AgCuHgSnTe4 [I-4], at 6 GPa / r2SCAN+rVV10+SOC / average volume per atom: 28.5 Å3/atom
CaRhNiSi2 [I-4m2] / vdW-DF3-opt2 / average volume per atom: 15.8 Å3/atom
LaY4 [I4/m] / PBEsol / average volume per atom: 31.7 Å3/atom
MoAu2 [Fd-3m] / r²SCAN / average volume per atom: 17.5 Å3/atom
C40 NbSi2 [P6222] / r²SCAN / average volume per atom: 14.6 Å3/atom; vs experiment: volume = 14.60 Å³/atom (diffraction)
CoPt3Al4 [R3], 4.5 GPa / PET-OMat-S (machine-learned potential) / average volume per atom: 13.9 Å3/atom
K4CdP2 [R-3m] / PBEsol+D3 / average volume per atom: 33.9 Å3/atom
Nb6Mn4AgPd [I4/mmm] / MS0 / average volume per atom: 15.1 Å3/atom
NiCu5 [P2/m] / PET-OMat-S (machine-learned potential) / average volume per atom: 11.6 Å3/atom
Si [Ia-3], at 4 GPa / SG4 / average volume per atom: 17.0 Å3/atom; vs experiment: Si (Ia-3) at ambient pressure: volume = 18.26 Å³/atom (diffraction)
YInGa2N4 [I-4], -1.2% (001) biaxial strain / PET-OMat-S (machine-learned potential) / average volume per atom: 14.2 Å3/atom
pyrite-type GeN2, 15 GPa / SevenNet-l3i5 (machine-learned potential) / average volume per atom: 8.5 Å3/atom
Sn2TiTe6 [C2/m] / vdW-DF2 / average volume per atom: 35.5 Å3/atom
rock-salt TaC [Fm-3m] / N12 / average volume per atom: 10.7 Å3/atom; vs experiment: volume = 11.04 Å³/atom (diffraction)
CuAu-ordered Al0.5Ga0.5N / MS0 / average volume per atom: 10.9 Å3/atom
ordered Al0.5In0.5Sb [P-4m2] / SCAN+rVV10 / average volume per atom: 31.6 Å3/atom
Sn2GeSi [C2], +2.4% uniaxial strain along [100] / PET-OMat-S (machine-learned potential) / average volume per atom: 28.9 Å3/atom
Ga3AlAsSb3 [Pmm2], -2.4% biaxial strain in the (100) plane / SevenNet-0 (machine-learned potential) / average volume per atom: 27.6 Å3/atom
MgAgNiAl [F-43m] / HSE06 / average volume per atom: 14.8 Å3/atom
rock-salt ZrN, -2.4% (111) biaxial strain / PBEsol / average volume per atom: 11.5 Å3/atom; vs experiment: unstrained ZrN (Fm-3m): volume = 11.99 Å³/atom (diffraction)
gamma′-NbCo3 / MS2 / average volume per atom: 11.7 Å3/atom
PtCoO2 delafossite / optB88-vdW / average volume per atom: 10.5 Å3/atom
CrB-type VB [Cmcm], -2.4% uniaxial strain along [010] / PET-OMAD-S (machine-learned potential) / average volume per atom: 8.7 Å3/atom; vs experiment: unstrained VB (Cmcm): volume = 9.16 Å³/atom (295 K, diffraction)
gamma-TiAl [P4/mmm], -2% uniaxial strain along [001] / r²SCAN / average volume per atom: 15.9 Å3/atom